DFT results

formula  symmetry  system  functional  result  lab value
(211)-oriented Y₂Zr₃Si₄ surface  No. 92  -  r²SCAN+rVV10  surface energy 1.99 J/m²  -
(116)-oriented ScRh₄In₃ surface  No. 139  -  DFT (LDA)  surface energy 1.75 J/m²  -
Ca₃CdSe₄  No. 215  -  r²SCAN+rVV10  net magnetic moment 0.00 μB per atom  -
YBi₁₅O₂₄  No. 6  -  derived from HSE06, and from the study of self-trapping (r²SCAN, with the carrier's self-interaction removed), with any spin-orbit correction  theoretical band gap, with any spin-orbit shift, less the depth of the self-trapped hole's level 1.08 eV  -
CuHg2InS4  Pmn21  -  DFT-HSE06  theoretical least direct gap 0.75 eV  -
FeCo₄Al  No. 156  -  DFT-r2SCAN  spin polarisation of the current, negative for the minority spin 78 %; lowest plasma frequency of any direction 5.54 eV; highest plasma frequency of any direction 6.51 eV; resistivity times mean free path 9.6 10⁻¹⁶ Ω m²; resistivity times mean free path, along the best axis 9.5 10⁻¹⁶ Ω m²; resistivity times mean free path, along the worst axis 9.8 10⁻¹⁶ Ω m²  -
Mg2Ag30O  P4/mmm  no spin  DFT-r2SCAN  formation energy -0.09 eV per atom  -
AgTaN2  I-42d  -  DFT-r2SCAN  formation energy -0.56 eV per atom  -
V₆SiC₃  No. 11  -  DFT-r2SCAN  shear modulus 123 GPa; Young's modulus 316 GPa  -
B2 ScZn  -  -  r²SCAN+rVV10  density 5.01 g/cm³; cohesive energy 3.35 eV/atom; states at Fermi level 0.74 per eV per atom  -
Be₄Te₃Se  No. 115  -  DFT-r2SCAN  electronic permittivity by r2SCAN 6.60  -
(001)-oriented Sm₂Cr₂C₃ surface  No. 12  -  DFT-r2SCAN  surface energy 1.29 J/m²  -
Ca₂Rh₂Al  No. 71  -  DFT-r2SCAN  bulk modulus 80 GPa  -
LaY₇O₁₂  No. 15  -  DFT-HSE06  theoretical least direct gap 5.64 eV; theoretical band gap with spin-orbit coupling 5.58 eV; density 5.20 g/cm³; energy above competing phases 13 meV/atom  -
SrAl₂SiO₃N₂  No. 19  -  DFT-HSE06  net magnetic moment 0.00 μB per atom  -
YInO₃  No. 148  start: r²SCAN  GW (G₀W₀@r²SCAN)  theoretical band gap 5.06 eV  YInO3 (P63cm): band gap = 3.8 eV (powder, diffuse reflectance edge)
Sc₂Ti₂O₇  No. 227  -  r²SCAN+rVV10  volume 10.6 Å³ per atom  -
Hf3TiO8  P-1  -  DFT-r2SCAN  static dielectric constant 23.5  -
YMgFe₄  No. 216  -  DFT-r2SCAN  formation energy 0.07 eV per atom  -
NaLa₄Te₅  No. 71  -  DFT-r2SCAN  net magnetic moment 0.00 μB per atom  -
(110)-oriented NaScSnO₄ surface  No. 26  -  r²SCAN+rVV10  semilocal ionisation energy 6.24 eV; semilocal electron affinity 2.72 eV  -
CuCrTeO₆  No. 149  -  r²SCAN+U  formation energy -1.30 eV per atom  -
InSiTe₃  No. 162  P at an interstitial site  the study of a defect (r²SCAN+rVV10, against HSE06's band edges)  defect's formation energy in mid-gap, under the growth that favours it 1.49 eV; interstitial's formation energy in mid-gap, from its element 1.44 eV  -
KTaB₂O₆  No. 31  -  HSE06+D3  volume 13.2 Å³ per atom  -